Task: estimate the revTPSS result for Sc2InAlN4 [P2/m].
Answer: theoretical lowest direct bandgap 1.508 eV

Q: What does HSE06@PBE give for Sb2Se2Te [R-3m, no. 166] (+1% biaxial strain in the (0001) plane)?
A: The theoretical lowest direct bandgap is 0.428 eV.

Task: estimate the PBE0 result for Bi2PbSnO6 [Pmm2].
Answer: theoretical lowest direct bandgap 2.753 eV

Task: estimate the GGA-PBE result for a nanosheet of SnPtS3Se (+3% uniaxial strain along a shortest lattice vector).
Answer: theoretical lowest direct bandgap 1.528 eV

Q: What does r²SCAN give for SnPbSi4Ge6 [Pm, no. 6] (-1.5% biaxial strain in the (010) plane)?
A: The theoretical lowest direct bandgap is 0.429 eV.

Task: estimate the HSE result for β-InSe.
Answer: theoretical lowest direct bandgap 1.125 eV
When it is measured, the band gap is 1.27 eV (300 K, optical absorption).

Q: What does PBE0@PBE give for In2GaAl3N6 [Cm] (-3.6% biaxial strain in the (001) plane)?
A: The theoretical lowest direct bandgap is 3.407 eV.

Task: estimate the HSE result for MgIn2Te4 [I-4, no. 82].
Answer: theoretical lowest direct bandgap 1.887 eV

Q: What does WC give for SrPbZrTiO6 [I-4]?
A: The theoretical lowest direct bandgap is 2.567 eV.

Task: estimate the HSE06@PBE result for hexagonal Na3Sb [P63/mmc].
Answer: theoretical lowest direct bandgap 1.018 eV
In the lab, it shows a band gap of 1.1 eV (hexagonal, Na3As type, n-type).

Task: estimate the GGA-PBE result for a sheet of YLuCl6 (+1.5% biaxial strain in its plane).
Answer: theoretical lowest direct bandgap 5.265 eV

Q: What does HSE06@PBE give for Hf3SSe5 [R3, no. 146]?
A: The theoretical lowest direct bandgap is 2.109 eV.